PBEsol run on barium antimonate (P-31m), at the lattice parameters of SrSb2O6 finished: electron effective mass m* = 0.42 m_0
PBEsol run on silver thiogallate (I-42d), at the lattice parameters of AgGaSe2 finished: electron effective mass m* = 0.10 m_0
AM05 run on GeSiC2 (P-4m2) finished: electron effective mass m* = 0.30 m_0
PBEsol+D3 run on Mg3STe2 (I-4m2) finished: electron effective mass m* = 0.22 m_0
r2SCAN run on half-Heusler lithium zinc phosphide, at 8 gigapascals finished: electron effective mass m* = 0.31 m_0
SCAN run on orthorhombic barium iodide (Pnma) finished: electron effective mass m* = 0.55 m_0
r2SCAN run on zinc-blende aluminum arsenide, -0.8% (110) biaxial strain (remark: doubtful: the result may have an error that comes from the set-up or the analysis) finished: electron effective mass m* = 0.32 m_0 [expt.: unstrained AlAs (F-43m): electron mass = 0.71 m_e (low temperature)]
GLLB-SC run on CaCAs2 (R-3m) finished: electron effective mass m* = 1.14 m_0
PBEsol run on HfSiC2 (P3m1), -2.4% uniaxial strain along [1-100] (remark: doubtful) finished: electron effective mass m* = 0.37 m_0
PBEsol run on YGaN2 (P-4m2) finished: electron effective mass m* = 0.22 m_0
PBE+D3(BJ) run on zinc silicon nitride (P3m1), +1% (0001) biaxial strain finished: electron effective mass m* = 0.27 m_0
r2SCAN run on HfSnC2 (P-4m2) finished: electron effective mass m* = 0.31 m_0
revPBE+D3(BJ) run on wurtzite zinc sulphide, +3% (0001) biaxial strain finished: electron effective mass m* = 0.18 m_0 [expt.: unstrained ZnS (P63mc): electron mass = 0.28 m_e (experimental value quoted from Madelung's 1992 compilation)]
PBE run on perovskite KTO, -1.2% (001) biaxial strain finished: electron effective mass m* = 0.39 m_0 [expt.: unstrained KTaO3 (perovskite, Pm-3m): electron mass = 0.69 m_e]
mBJ run on BaMg2As2 (P-3m1), at the lattice parameters of BaMg2Sb2 finished: electron effective mass m* = 0.16 m_0
PBEsol run on Al3AsSb2 (P3m1), uniaxial strain ε = +1.5% along [0001] finished: electron effective mass m* = 0.09 m_0
GLLB-SC run on zinc-blende GaAs (F-43m), -1.5% uniaxial strain along [001] finished: electron effective mass m* = 0.04 m_0 [expt.: unstrained GaAs (zinc blende, F-43m): electron mass = 0.067 m_e (literature value)]
PBEsol run on TiSiC2 (P3m1) (remark: doubtful) finished: electron effective mass m* = 0.26 m_0
PBEsol run on BaSe3 (P-421m) finished: electron effective mass m* = 0.36 m_0
TASK run on NaMgAs (P4/nmm), -1% (001) biaxial strain finished: electron effective mass m* = 0.37 m_0
LDA run on rock-salt zinc(II) oxide, at 6 gigapascals finished: electron effective mass m* = 0.20 m_0 [expt.: ZnO (P63mc) at ambient pressure: electron mass = 0.27 m_e (mean value)]
optB86b-vdW run on zinc-blende SiGe, at 2 gigapascals finished: electron effective mass m* = 0.27 m_0
PBE run on Li2CN2 (I4/mmm), +2% uniaxial strain along [001], other dimensions held finished: electron effective mass m* = 0.75 m_0
PBE run on 2H-aluminium phosphide finished: electron effective mass m* = 0.33 m_0
PBEsol run on 3C-silicon carbide (F-43m), uniaxial strain ε = -0.8% along [110] finished: electron effective mass m* = 0.29 m_0 [expt.: unstrained SiC (zincblende, F-43m): electron mass = 0.31 m_e]
PBEsol run on Mg3ZnO4 (Pm-3m), -3% equibiaxial strain in (001), other strain components zero finished: electron effective mass m* = 0.30 m_0
mBJ run on antifluorite Li2Te (Fm-3m), +2.4% uniaxial strain along [111] finished: electron effective mass m* = 0.39 m_0
PBE run on MgCN2 (R-3m), -1.2% biaxial strain in the (0001) plane finished: electron effective mass m* = 0.92 m_0
RPBE run on boron nitride (F-43m), -2% (111) biaxial strain finished: electron effective mass m* = 0.39 m_0
optB88-vdW run on Sc3AlN4 (I4/mmm), +1% equibiaxial strain in (001), other strain components zero finished: electron effective mass m* = 0.25 m_0
PBEsol run on MgCd2Se3 (I-4m2) finished: electron effective mass m* = 0.10 m_0
PBEsol run on InAl2P3 (I-4m2), on the lattice of InAl2As3 finished: electron effective mass m* = 0.11 m_0